With r2SCAN meta-GGA, we obtain for BiCo2F9 in P321 a formation energy per atom of -2.22 eV per atom.
In experiments on CuSiO3 (Pmma), a = 8.774, b = 2.833, c = 4.636 Å (orthorhombic, CuGeO3 type, powder, standard setting, X-ray diffraction, on the paper's own axes). With r²SCAN+D3(BJ), we obtain for CuSiO3 in Pmma (remark: not the ground state) a cell length a of 8.612 angstrom, a b of 2.832 angstrom, a unit cell dimension c of 4.597 angstrom, a density of 4.136 g/cm^3, an average nearest-neighbour interatomic distance of 1.685 angstrom and a shortest bond length from Si to its first coordination sphere of 1.616 angstrom.
With vdW-DF, we obtain for SrHg2InBi in C2/m (biaxially strained by -1% in the (010) plane) a strain energy E_s of 0.924 meV/atom and a mean in-plane stress σ_∥ (positive = tensile) of -0.522 GPa.
With DFT (PBEsol), we obtain for PdCuO2 in R-3m a D(E) averaged from about 0.2 eV below to about 0.2 eV above E_F of 0.802 states/eV per atom and a mean Fermi velocity ⟨v_F⟩ of 3.043 10⁵ m/s.